Computed values

formula & symmetry & system & measured & theory & remark & result \\
\hline
orthorhombic MnNiSi (112) surface & Pnma & - & - & DFT (r2SCAN) & - & surface energy 1.9 J/m2 \\
rock-salt barium sulfide & - & - & - & a search for surface states (r2SCAN+rVV10) & - & calculated intrusion of empty surface bands into the bulk gap 0.00 eV; calculated band gap narrowing due to occupied surface states 0.18 eV; calculated part of the energy gap E$_{g}$ taken up by surface states 0.18 eV \\
Mg3In2Se6 & R-3m & - & - & DD-r2SCANH with spin-orbit coupling & - & DD-r2SCANH minimum direct gap minus fundamental gap 0.00 eV \\
tetragonal ordered Sn$_{0.25}$Ge$_{0.75}$ & P$\bar{4}$m2 & Bi at infinite dilution & - & DFT (r2SCAN) & - & enthalpy of solution of Bi 0.89 eV; enthalpy of solution of Bi at saturation 0.89 eV; ΔV per Bi atom 24.3 Å³ \\
CoNiSi4 & P4/mmm & interstitial Cl & - & DFT (r2SCAN) & - & ΔV on adding one Cl atom 24.8 Å³; change in the cell's net magnetic moment due to a single chlorine interstitial 0.00 μB \\
tetragonal Be$_{4}$CdTe$_{5}$ & I$\bar{4}$ & - & - & hybrid DFT (HSE06) & - & calculated E$_{g}$ 2.9 eV \\
monoclinic O$_{5}$Sc$_{2}$Se & P2$_{1}$/c & - & - & the study of doping limits (r2SCAN, against HSE06's band edges) & - & n-type pinning energy below the CBM 2.04 eV; p-type pinning energy relative to the VBM 1.37 eV \\
Sc4Te5 & C2/m & (001) surface & - & DFT (r2SCAN) & - & surface energy 0.3 J/m2 \\
rhombohedral CdInSbTe & R3m & - & - & r2SCAN+rVV10 & - & calculated E$_{g}$ 0.5 eV \\
double perovskite GeLa$_{2}$MgO$_{6}$ (11$\bar{2}$0) surface & - & - & - & r2SCAN+rVV10 & - & χ (semilocal DFT) 1.89 eV; semilocal IP 6.74 eV \\
Cs3Hg2MnCl9 & P-3m1 & - & - & r2SCAN+rVV10 & - & magnetic moment 0.0 Bohr magnetons per atom \\
tetragonal MgO$_{7}$Rb$_{2}$V$_{2}$ (001) surface & P$\bar{4}$2$_{1}$m & - & - & r2SCAN+U & - & ionization potential 4.5 eV \\
cubic barium nickel tungstate (Ba$_{2}$NiWO$_{6}$) & Fm$\bar{3}$m & - & band gap = 3.2 eV (powder, UV-visible diffuse reflectance) & r2SCAN+U & - & calculated E$_{g}$ 3.6 eV \\
monoclinic Mn$_{2}$O$_{8}$Sn$_{3}$ & C2/m & - & - & r2SCAN+U & - & formation energy from the elements -1.9 eV atom⁻¹ \\
tetragonal AlBS$_{4}$Zn & I$\bar{4}$ & - & - & HISS & - & calculated electronic band gap at the HISS level 4.52 eV; calculated HISS minimum direct gap minus fundamental gap 0.00 eV \\
trigonal palladium metaarsenate (PdAs$_{2}$O$_{6}$) & P$\bar{3}$1m & neutral oxygen vacancy & - & DFT (r2SCAN) & - & vacancy-induced change in total magnetic moment 0.00 μB \\
orthorhombic terbium(III) telluride (Tb$_{2}$Te$_{3}$) & Fddd & (010) surface plane & - & r2SCAN+rVV10 & 4f levels left out & χ (semilocal DFT) 4.37 eV; semilocal IP 5.15 eV \\
triclinic CsSe$_{3}$Sn & P$\bar{1}$ & - & - & r2SCAN+rVV10 & - & bulk modulus B$_{0}$ 22 GPa \\
rhombohedral Bi$_{3}$InO$_{6}$ & R$\bar{3}$ & zinc at an interstitial site & - & r2SCAN, against HSE06's band edges & - & position of the defect's donor level below E$_{CBM}$ 0.94 eV; ionization energy of the deepest defect level, measured from the nearer band edge 0.94 eV \\
cubic Cu$_{3}$O$_{12}$V$_{4}$ & Im$\bar{3}$ & - & - & DFT (r2SCAN) & - & density 5.28 g/cc; decomposition energy (negative if stable) 52 meV/atom; atomisation energy per atom 5.36 eV atom⁻¹; DOS(E$_{F}$) 0.22 per eV per atom \\
rhombohedral Cd$_{4}$Mg$_{12}$SeTe$_{15}$ (32$\bar{5}$1) surface & R3m & - & - & DFT (r2SCAN) & - & surface energy 0.5 J/m2 \\
monoclinic ZrTa$_{5}$C$_{5}$H & Cm & spin polarisation off & - & DFT (r2SCAN) & - & formation energy from the elements -0.7 eV atom⁻¹ \\
monoclinic ordered TaW$_{2.5}$Mo$_{2.5}$ & C2/m & - & - & DFT (r2SCAN) & - & magnetic moment 0.0 Bohr magnetons per atom \\
delta-WN & P-6m2 & - & bulk modulus = 342 GPa (powder, hydrostatic volume compression) & DFT (r2SCAN) & - & bulk modulus B$_{0}$ 402 GPa \\
monoclinic As$_{2}$STe$_{2}$ (001) surface & C2/m & - & - & r2SCAN+rVV10 & - & surface energy 0.2 J/m2 \\
rhombohedral BiLa$_{3}$O$_{6}$ & R$\bar{3}$ & - & - & the study of doping limits (r2SCAN, against HSE06's band edges) & - & n-type pinning energy below the CBM 2.28 eV; p-type pinning energy relative to the VBM 0.67 eV \\
orthorhombic AgNa$_{2}$Sb & Cmcm & - & volume = 26.50 Å³/atom (diffraction) & DFT (r2SCAN) & - & cell volume per atom 26 A^3/atom \\
CuMg2AlSe4 & I-42m & - & - & hybrid DFT (HSE06) & - & calculated E$_{g}$ 2.8 eV \\
monoclinic Ba$_{2}$O$_{8}$Sn$_{3}$ & C2/m & - & - & hybrid DFT (HSE06) & - & calculated E$_{g}$ 3.9 eV \\
orthorhombic CuPtS$_{3}$Sb & P2$_{1}$2$_{1}$2$_{1}$ & - & - & a search for surface states (r2SCAN) & - & calculated intrusion of empty surface bands into the bulk gap 0.00 eV; calculated band gap narrowing due to occupied surface states 0.00 eV; calculated part of the energy gap E$_{g}$ taken up by surface states 0.00 eV \\
TiCrAs & P-62m & (11-22) surface & - & DFT (r2SCAN) & - & surface energy 1.6 J/m2 \\
tetragonal Ge$_{2}$LaTa$_{2}$ & I4/mmm & - & - & DFT (r2SCAN) & - & density 10.37 g/cc; decomposition energy (negative if stable) 19 meV/atom; atomisation energy per atom 6.09 eV atom⁻¹; DOS(E$_{F}$) 0.32 per eV per atom \\